First-principles data

formula & space group & functional & average electron effective mass [mₑ] & measured \\
\hline
Sr$_{3}$AlP$_{3}$ & Pnma & r2SCAN+rVV10 & 0.40 & - \\
LiW6CCl18 & P1 & r2SCAN+U & 23.00 & - \\
Tl2MnBr3F & Immm & r2SCAN+U+rVV10 & 0.39 & - \\
SrPuO$_{2}$(TeO$_{3}$)$_{2}$ & C2/m & r2SCAN+rVV10 & 7.10 & - \\
LiBC$_{4}$N$_{4}$ & P$\bar{4}$3m & r2SCAN & 3.40 & - \\
GeTaF$_{7}$ & P2$_{1}$/m & r2SCAN+rVV10 & 7.20 & - \\
huntite-type PrGa$_{3}$(BO$_{3}$)$_{4}$ & - & r2SCAN & 0.64 & - \\
C$_{11}$H$_{6}$ClO$_{3}$P & P$\bar{1}$ & r2SCAN+rVV10 & 7.60 & - \\
BaSrSn & Pnma & r2SCAN & 0.33 & - \\
Rb$_{2}$SbB$_{3}$O$_{8}$ & P2$_{1}$/c & r2SCAN & 0.69 & - \\
GaSb & - & r2SCAN+rVV10 & 0.04 & electron mass = 0.042 m_e \\
Na$_{2}$Ga$_{2}$Te$_{3}$ & C2/m & r2SCAN+rVV10 & 0.47 & - \\
K$_{3}$LiSe$_{2}$ & Ibam & r2SCAN+rVV10 & 0.33 & - \\
CaVF5 & C2/c & r2SCAN+U & 33.00 & - \\
BaAg$_{2}$F$_{4}$ & I4$_{1}$/a & r2SCAN & 0.71 & - \\
Pr$_{3}$GeO$_{5}$(PO$_{4}$) & P2$_{1}$/c & r2SCAN & 1.00 & - \\
NiGaAtO$_{6}$ & P$\bar{3}$1c & r2SCAN+U & 0.35 & - \\
phenakite-type Li$_{2}$BeF$_{4}$ & - & r2SCAN & 0.77 & - \\
Zn(IO$_{3}$)$_{2}$ & P2$_{1}$ & r2SCAN & 1.50 & - \\
Y$_{2}$CSe & R3m & r2SCAN & 0.34 & - \\
Ag$_{3}$HfF$_{7}$ & Cm & r2SCAN & 0.67 & - \\
Sr$_{3}$As$_{2}$ & Pnma & r2SCAN+rVV10 & 0.28 & - \\
A-type Lu$_{2}$O$_{3}$ & P$\bar{3}$m1 & r2SCAN & 0.44 & - \\
Cu$_{2}$HfS$_{3}$ & C2/m & r2SCAN & 0.81 & - \\